First-principles data

hybrid DFT (HSE06) predicts that a gallium dopant on a tantalum site in B-tantalum pentoxide (x_Ga = 25%) has a theoretical largest eigenvalue gap in the neighborhood of the Fermi level of 2.389 eV, a theoretical E_LUMO − E_HOMO of 2.389 eV, a M_tot per cell of 2 μB and a largest local magnetic moment (spin contribution) of 0.809 μB. Measurements on undoped Ta2O5 (phase not stated) find a band gap of 4.0 eV.
hybrid DFT (HSE06) predicts that a strontium dopant on a lanthanum site (site 1 of 3) in La₃BiO₃ (C2/m) (substitution level 1/18) has a theoretical largest eigenvalue gap in the neighborhood of the Fermi level of 0.801 eV and a theoretical E_LUMO − E_HOMO of 0.000 eV.
hybrid DFT (HSE06) predicts that In₅AlAs₃Sb₃ (Pm) has a theoretical largest eigenvalue gap in the neighborhood of the Fermi level of 0.343 eV and a theoretical E_LUMO − E_HOMO of 0.343 eV.
hybrid DFT (HSE06) predicts that a neutral Cs vacancy in CsGaBr4 (Pnma) (24-atom cell) has a theoretical largest eigenvalue gap in the neighborhood of the Fermi level of 3.950 eV and a theoretical E_LUMO − E_HOMO of 0.000 eV.
vdW-DF gives a neutral Zn vacancy (site 3 of 5) in Mg2HgZn5S8 (P3m1) (64-atom cell) (remark: doubtful: the moment doesn't fit the electron count, so bands are partly filled on this k-mesh) a theoretical largest eigenvalue gap in the neighborhood of the Fermi level of 1.229 eV and a theoretical E_LUMO − E_HOMO of 0.000 eV.
hybrid DFT (HSE06) predicts that Sr₄PbSe₅ (I4/m) has a theoretical largest eigenvalue gap in the neighborhood of the Fermi level of 2.751 eV and a theoretical E_LUMO − E_HOMO of 2.751 eV.
hybrid DFT (HSE06) gives Ba substituting for Ca (next to 4 As and 6 Pt) in CaPtAs (Pmc21) (1 in 8) a theoretical largest eigenvalue gap in the neighborhood of the Fermi level of 0.359 eV and a theoretical E_LUMO − E_HOMO of 0.359 eV. In the lab, undoped CaPtAs (I41md) shows a band gap of 0 eV (a metal, no gap).
MS0 gives a neutral hydrogen monovacancy in Fr₂PdH₆ (Fm3̄m) (periodic cell with 36 atoms) (remark: doubtful) a theoretical largest eigenvalue gap in the neighborhood of the Fermi level of 1.957 eV.